First-principles data

Compound & Symmetry & System & Method & Remark & Result & expt. \\
\hline
InGaN2 & Cm & - & HSE06 hybrid DFT & - & theoretical E_gap 1.74 eV & In0.5Ga0.5N (alloy, wurtzite, P63mc): band gap = 1.75 eV (film, 295 K, optical absorption) \\
ZrGa2-type TiAl2 & - & (100) face, slab thickness = 7.9 Å & EAM (force field) & - & surface formation energy 1.05 J/m2 & - \\
tetragonal ordered Cd0.4Zn0.6O & I-4m2, #119 & indium-for-zinc substitution (site 2 of 2), 16.7% In-doped & DFT (PBEsol) & - & cell parameter a 3.389 angstrom; mean distance between the dopant and its 4 nearest neighbours 2.083 angstrom; relative change in mean atomic volume 3.804 % & - \\
VO2(R) & - & (100) face, slab thickness = 11.3 Å & DFT (PBE) & doubtful: it includes the strain energy of another functional's geometry & surface formation energy 0.42 J/m2 & - \\
orthorhombic ordered Sn0.25Si0.25Ge0.5 & Pmm2, #25 & arsenic-for-germanium substitution (site 4 of 6), 16.7% As-doped & SCAN & - & theoretical energy of the lowest unoccupied state relative to the highest occupied state 0.000 eV & - \\
cubic EuS & Fm-3m, #225 & - & HSE03 & - & maximum site-projected spin moment 6.681 Bohr magnetons & - \\
monoclinic ordered Hf0.2Ti0.8N & C2/m, #12 & carbon-for-nitrogen substitution (next to 2 Hf and 4 Ti), 1 out of 15 & SevenNet-0 (machine-learned potential) & - & energy of substitution 1.61 eV & - \\
clausthalite (PbSe) & - & - & DFT (PBEsol) & - & theoretical minimum direct energy gap 0.165 eV & smallest direct gap = 0.29 eV (rocksalt, 300 K, direct) \\
rhombohedral ScGaAl2O6 & R3, #146 & germanium-for-aluminum substitution (site 2 of 2), 1 out of 8 & DFT-LDA & - & theoretical widest band gap in the vicinity of the Fermi level 2.986 eV; theoretical energy of the lowest unoccupied state relative to the highest occupied state 0.036 eV & - \\
ZB GaAs & - & neutral antisite gallium on the arsenic sublattice, Ga-rich case, periodic cell with 32 atoms & PET-OMat-S (machine-learned potential) & - & formation energy 1.20 eV & - \\
C & - & fluorine at a substitutional site in a sheet, 1 out of 32 & DFT (PBE) & doubtful: a label or description may not fit the structure that was computed & mean distance between the dopant and its 3 nearest neighbours 2.036 angstrom & - \\
Sn3GeTe3SSe4 & - & sheet & DFT (PBEsol) & doubtful & workfunction 4.98 eV & - \\